Calculated properties

Crystal  Symmetry  Case  Functional  Remark  Result  observed
Al4CuAg  Cmme  -  PET-MAD-S 1.6 (machine-learned potential)  -  maximum phonon frequency at Γ (simulation cell) 312.5 1/cm  -
GeBi2Te4  -  neutral Bi vacancy (site 2 of 2) in a sheet, under +1% of biaxial strain in its plane, 28-atom cell  PBEsol  -  geometric thickness (center to center of the outermost atoms) 10.98 Å; average nearest-neighbor outward relaxation at the defect site -0.158 Å; largest atomic shift in the host crystal 0.313 Å  -
Mo3W  P4/mmm  (110) surface plane, 6.7 Å slab  EAM (force field)  -  E_surf 2.28 J/m^2  -
AlSc2GaO6  R3  -  RPBE  doubtful  effective mass of electrons 0.82 m_e  -
CoCl2  -  neutral Co antisite on the Cl site (Co_Cl) in a sheet, 36-atom supercell  PBE  doubtful  electron affinity (EA) 5.87 eV  -
chalcopyrite CdGeAs2  -  (110) surface plane, 4.2 Å slab  HSE06+D3(BJ)  -  ionization potential (IP) 5.73 eV  -
Ge5Sn2C5  Pm  -  r2SCAN  -  electronic density of states near the Fermi level (within about 0.4 eV) 0.207 states/eV per atom  -
purple plague (AuAl2)  Fm-3m  (111) surface plane, 13.9 Å slab  PBEsol  -  workfunction 4.33 eV  -
IrZr2  I4/mcm  -  r2SCAN  -  electronic density of states near the Fermi level (within about 0.2 eV) 0.978 states/eV per atom  -
GeBi2Sb2Te7  P3m1  -  LDA  -  compression modulus 43 GPa  -
MoN  P63/mmc  neutral Mo vacancy (V_Mo) (site 2 of 2), 32-atom supercell  PBEsol  -  average nearest-neighbor outward relaxation at the defect site 0.005 Å; largest atomic shift in the host crystal 0.092 Å  -
half-Heusler CoTiSb  F-43m  (110) surface plane, 12.5 Å slab  r2SCAN  -  electron affinity (EA) 4.07 eV  -
Ga2InPAs2  P3m1  (11-20) surface plane, 4.1 Å slab  r2SCAN  -  electron affinity (EA) 3.55 eV  -
ZnMgO2  P3m1  -  PBEsol  -  compression modulus 131 GPa  -
L10 HgPd  -  (110) surface plane, 6.3 Å slab  PBE  -  electronic density of states near the Fermi level (within about 0.2 eV) 0.260 states/eV per atom  -
Li2Sr2CTe  Pmn21  neutral Li vacancy (11-fold site), 24-atom cell  PBEsol  -  largest atomic shift in the host crystal 0.247 Å  -
MgAgAs-type SnAuSc  -  (110) surface plane, 6.8 Å slab  PBE  -  computed band gap 0.00 eV  -
2H-GaCuO2  P63/mmc  neutral Ga vacancy (V_Ga), (0001) biaxial strain ε = -1%, 32-atom cell, relative to the pure elements  WC  -  defect formation energy 7.34 eV  -
FeB-type HfSi  Pnma  (010) surface, 7.5 Å film  PBEsol  -  E_surf 2.10 J/m^2  -
Al3GaAs4  Cm  (010) surface plane, 8.0 Å slab  LDA  -  ionization potential (IP) 5.64 eV  -
Sc2In2Al3GaN8  C2/m  -  PBEsol  -  average distance d_avg from Al to the 6 nearest atoms 2.087 Å; average distance d_avg from Ga to the 6 nearest atoms 2.141 Å  -
Zn2Mg2STe3  Cm  -  PBEsol  -  formation energy per atom -0.69 eV atom⁻¹  -
CsH2AsO4  P21/m  -  MACE-MPA-0+D3(BJ) (machine-learned potential)  -  cell volume per atom 15.8 Å³/atom  CsH2AsO4 (Fdd2): volume 15.72 Å³/atom (diffraction)
Zn2SSe  P3m1  (11-20) surface plane, 5.8 Å slab  HSE06@PBE  -  computed minimum direct band gap 3.610 eV  -